crystal	space group	system	theory	remark	result	experiment
monoclinic Cu₂ZnSiS₄	Pc	-	r2SCAN+rVV10	without LO-TO splitting	highest Γ-point phonon frequency 516 cm-1	-
RbSbTe2	R-3m	-	HSE	-	theoretical electronic band gap 1.18 eV	-
tetragonal HgCd	P4/mmm	-	r²SCAN	-	theoretical density 11.23 g/cm3; energy relative to competing phases 15 meV per atom; atomisation energy per atom 0.75 eV atom⁻¹; DOS at EF 0.30 per eV per atom	-
rhombohedral MgHgO₂	R3̄m	temperature: 300, bands: hse06, carriers: holes, doping: 19	AMSET (r2SCAN's bands fitted to HSE06's, with spin-orbit coupling)	-	μp at 300 K from AMSET 16 cm²/(V s); AMSET hole mobility along the second-best axis at 300 K 13 cm²/(V s); fraction of hole scattering due to polar phonons in the pure crystal at 300 K 91 %; polar optical phonon scattering rate of holes in the pure crystal at 300 K 46.3 per ps; μp from AMSET at 300 K and 10¹⁹ holes/cm³ 10 cm²/(V s); electrical conductivity σ computed with AMSET for 10¹⁹ cm⁻³ hole doping at 300 K 16 S/cm	-
hexagonal Pb₆Sn(CO₃)₇	P6₃	-	r²SCAN	-	ΔHf -1.45 eV atom⁻¹	-
ScNi3B2	Imma	-	r²SCAN	-	ΔHf -0.56 eV atom⁻¹	-
monoclinic HfZrSn₂O₈	P2	-	r2SCAN, averaged at 300 K	-	mean hole effective mass mh* 5.33 mₑ	-
monoclinic MoO₃·H₂O	C2	-	r2SCAN+D4	-	theoretical direct band gap 2.23 eV	-
monoclinic NaPa₃O₈	Pm	-	r2SCAN+rVV10	-	V/N 12.3 Å³/atom	-
tetragonal Ni₃Sb	I4/mmm	-	phonons alone in PBEsol, at 300 K	-	electronic mean free path ℓ at T = 300 K 6.2 nm	-
RbIO3	Cc	start: r²SCAN	G₀W₀@r2SCAN	-	G0W0-corrected r2SCAN minimum direct band gap 6.40 eV; Eg,dir − Eg (G0W0 on r2SCAN) 0.52 eV	RbIO3 (R3m): band gap = 4.0 eV (powder)
monoclinic Mg₅InGa	C2/m	-	r²SCAN	-	bandwidth of hyperbolic dispersion 0.00 eV; C*ab 2; color coordinate L* 90; a* (redness/greenness) 1; colour coordinate b* -2; lowest plasma energy ħω_p over all polarisations 4.85 eV	-